DFT results

With GGA-PBEsol, we obtain for ordered K0.5Li0.5NbO3 in R3m ((0001) biaxial strain, ε∥ = +1.6%, ε⊥ = 0) (remark: doubtful) a hole mass (harmonic mean over directions) of 2.138 m_e. With GGA-PBEsol, we obtain for C3 Ta1 W1 Zr1 in P-3m1 a lattice constant a of 3.165 Å, a lattice constant c of 15.49 Å, a density of 12.16 g/cm³, a mean distance to the nearest neighbour of 2.221 Å, a shortest distance from Ta to its first shell of neighbours of 2.221 Å and a longest distance from Ta to its first shell of neighbours of 2.234 Å. With GFN1-xTB (tight binding), we obtain for C5 Hf1 Si4 in I-4 a shear modulus (Hill average) of 87.84 GPa, a Young's modulus (Hill average) of 226.4 GPa, an elastic constant C11 of 270.4 GPa, an elastic constant C12 of 126.0 GPa and an elastic constant C13 of 137.8 GPa. Calculations on cubic lanthanum aluminate in Pm-3m (under uniaxial strain of -1.5% in the [111] direction) with PET-OMAD-S (machine-learned potential) (remark: without LO-TO splitting) yield a highest zone-center phonon of 666 cm⁻¹. Calculations on Cd2 Cr1 O9 P2 in Cc with r²SCAN yield a magnetic moment of 0.14 μB per atom. With SevenNet-l3i5 (machine-learned potential), we obtain for N5 Ti2 V2 Zr1 in Immm a volume of 9.7 Å³ per atom. Calculations on Bi3V3N8 in Pm (-2.4% uniaxial strain along [100]) with SevenNet-0 (machine-learned potential) yield an energy relative to the unstrained cell of 0.886 meV/atom and a uniaxial stress, positive in tension of -0.718 GPa. With GGA-PBE, we obtain for L10 iron palladium in P4/mmm (ferromagnetic configuration) (remark: doubtful: it includes the strain energy of another functional's geometry) a formation energy of -0.04 eV per atom. With Stillinger-Weber (force field), we obtain for ordered Cd0.75Zn0.25S in P-43m (+1% (001) biaxial strain) a lowest optical phonon at the zone centre (negative if imaginary) of 129.0 cm⁻¹. Calculations on Ge1 Pb1 in R-3m with GGA-PBE yield a density of 7.700 g/cm³, a mean distance to the nearest neighbour of 2.658 Å, a lattice constant a of 3.803 Å, a lattice constant c of 28.91 Å and a mean distance from the Pb site to its 4 nearest neighbours of 3.404 Å. With GGA-PBE, we obtain for TiAl3C3 in P63/mmc (-2% biaxial strain in the (0001) plane) (remark: doubtful: the average over energy may be far from the value at the Fermi level itself, and can even change the other way) a density of states within about 0.4 eV of the Fermi level of 0.208 states/eV per atom. Calculations on Ba2SrTi3O9 in Cmmm with vdW-DF-C09 yield an electron effective mass of 0.56 electron masses. Calculations on cesium strontium chloride in P1 with GGA-PBE yield an electron effective mass of 0.42 electron masses. With DFT-LDA, we obtain for ordered Sn0.5Si0.5O2 in F-43m an electron effective mass of 0.48 electron masses. Calculations on zinc germanium nitride in P3m1 with GGA-PBE yield a volume of 12.0 Å³ per atom. As measured, ZnGeN2 (Pna21) has a volume of 11.40 Å³/atom (diffraction). Calculations on Zn3O2S in Imm2 (at 3 GPa) with HSE06@PBE yield a calculated smallest direct gap of 1.713 eV.